Within B3PW91, Al$_{2}$GaAs$_{3}$ [Imm2, #44] (under an applied pressure of 1 GPa) is found to have a theoretical smallest direct gap of 2.678 eV.
Within DFT-r2SCAN, GaMn$_{2}$LiO$_{4}$ [I$\bar{4}$2m, #121] (remark: not the ground state) is found to have a net moment of 1.25 μB/atom.
Within DFT-r2SCAN, magnesium orthovanadate [Cmce, #64] is found to have a lattice constant a of 6.032 Å, a lattice constant b of 11.44 Å, a lattice constant c of 8.290 Å, a density of 3.516 g/cm³, a mean distance to the nearest neighbour of 1.788 Å and a shortest distance from Mg to its first shell of neighbours of 2.019 Å. In the lab, it shows a = 6.065, b = 11.442, c = 8.316 Å (orthorhombic, powder XRD, on the paper's own axes) and a density of 3.473 g/cm³ (orthorhombic, calculated from X-ray cell).
ZnMoNb$_{2}$ [P4/mmm, #123] was studied in HSEsol, where its theoretical band gap equals 0.00 eV.
Within mBJ, AlSc$_{3}$N$_{4}$ [Cmmm, #65] (biaxially strained by -1% in the (001) plane) is found to have a theoretical band gap of 1.19 eV.
Within DFT-HSE06, Ag$_{2}$K [Imma, #74] is found to have a volume of 28.2 Å³/atom.
Within DFT (LDA), W$_{3}$Ti [C2/m, #12] is found to have a density of states within about 0.4 eV of the Fermi level of 0.709 states/eV per atom.
Within DFT-HSE06, Zn$_{2}$CdMgTe$_{3}$S [Cm, #8] (remark: doubtful: it includes the strain energy of another functional's geometry) is found to have an energy of mixing from MgCdZn2S4 and MgCdZn2Te4 in the P-42m structure of 35.67 meV/atom.